vdW-DF3-opt1 run on SrMgZnGa2 (space group I-4m2), at 4 GPa finished: calculated band gap = 0.00 eV
HSEsol run on S1 Se3 Ta4 Zr4 (space group #107), lattice fixed to that of Ti₄Ta₄Se₃S finished: calculated band gap = 0.00 eV
DD-RSH-CAM run on scheelite ScVO₄, (110) in-plane biaxial strain of +1% finished: calculated band gap = 5.00 eV [experimental value: unstrained ScVO4 (I41/amd): optical gap 3.49 eV (77 K, lowest band of the luminescence excitation spectrum)]
HISS run on Al8 As5 Sb3 (space group #160) finished: calculated band gap = 1.45 eV
HSE06 hybrid DFT run on Mo1 N6 Ta5 (space group #44) finished: calculated band gap = 0.00 eV
HISS run on Cd2 Cs2 Sn1 Te4 (space group #12), uniaxial strain ∥ [100]: -2% finished: calculated band gap = 1.81 eV
HISS run on Ga2Al3As5 (space group I-4m2) finished: calculated band gap = 2.30 eV
DFT (PBEsol) run on K1 Na3 O10 S4 (space group #6) finished: calculated band gap = 3.39 eV
DFT (PBEsol) run on CaZn5P4 (space group P-3m1) finished: calculated band gap = 0.00 eV
HSE06 hybrid DFT run on F6 Hf1 Mn1 (space group #148) finished: calculated band gap = 5.94 eV
HSE06 hybrid DFT run on S1 Sn7 Te6 (space group #166) (remark: doubtful: the gap is so narrow that the bands may be crossed or inverted) finished: calculated band gap = 0.11 eV
HSE06 hybrid DFT run on Cu1 Ni1 Sb1 (space group #129), lattice fixed to that of RhNiSb finished: calculated band gap = 0.00 eV
HSE06 hybrid DFT run on F2 O2 Rb1 (space group #12) finished: calculated band gap = 0.00 eV
DD-RSH-CAM run on Cs1 H4 K1 Rb2 (space group #123), (001) in-plane biaxial strain of -4.5% finished: calculated band gap = 4.83 eV
HSE06 hybrid DFT run on 15R-ZnS (space group R3m), -3% uniaxial strain along [1-100] finished: calculated band gap = 3.35 eV [experimental value: unstrained ZnS (β, F-43m): band gap 3.66 eV]
HSE06 hybrid DFT run on Cu1 La1 S3 Sn1 (space group #40) finished: calculated band gap = 1.99 eV
HSE06 hybrid DFT run on Cd2Zn3O5 (space group R-3m), on the lattice of Mg2Zn3O5 finished: calculated band gap = 2.21 eV [experimental value: Cd0.4Zn0.6O (alloy, wurtzite, P63mc): optical gap 2.95 eV (direct, electrodeposited polycrystalline film, optical transmission)]
r²SCAN+SOC run on Ba2 O5 Tl2 (space group #46), (001) in-plane biaxial strain of -2.4% finished: calculated band gap = 0.00 eV
PBEsol+DMFT run on Ru, uniaxial strain ∥ [0001]: +1.5% finished: calculated band gap = 0.00 eV [experimental value: unstrained Ru (hexagonal, P63/mmc): band gap 0 eV (a metal, no gap)]
HSE06 hybrid DFT run on Al7 As4 Ga1 N4 (space group #160) finished: calculated band gap = 0.00 eV
HISS run on Al1 In3 P2 Sb2 (space group #8) finished: calculated band gap = 1.17 eV
SCAN run on Ca2 Hg1 N1 Sb1 (space group #123) finished: calculated band gap = 0.00 eV
DFT-LDA run on In3 N2 P1 (space group #156), uniaxial strain ∥ [112̄0]: +1% finished: calculated band gap = 0.00 eV
HSE06 hybrid DFT run on Y2AgAuTe (space group Amm2) finished: calculated band gap = 0.00 eV
r²SCAN+D3(BJ) run on Ga1 S1 (space group #166), uniaxial strain ∥ [0001]: -1.5% finished: calculated band gap = 1.86 eV [experimental value: Ga1 S1 (3-layer polytype, R-3m): band gap 2.55 eV (film, room-temperature photoluminescence)]
LC-ωPBE run on Se1 Zn1 (space group #160), (0001) in-plane biaxial strain of -1% finished: calculated band gap = 7.25 eV [experimental value: unstrained Se1 Zn1 (cubic, F-43m): band gap 2.67 eV (300 K)]
HSE06 hybrid DFT run on Cu1 Pd2 Sn2 (space group #12) finished: calculated band gap = 0.00 eV
HSEsol run on Cs1 Ga1 Se2 (space group #15) finished: calculated band gap = 3.38 eV
HISS run on Al1 La2 Zn3 (space group #8) finished: calculated band gap = 0.00 eV
mBEEF run on Cs2SrCdCl6 (space group Fm-3m) finished: calculated band gap = 4.97 eV
WC run on C2 P1 Sb1 Ti4 (space group #187) finished: calculated band gap = 0.00 eV
GW (G0W0@r²SCAN) run on Na2 S1 Se3 Si1 Sr1 (space group #8) finished: calculated band gap = 3.93 eV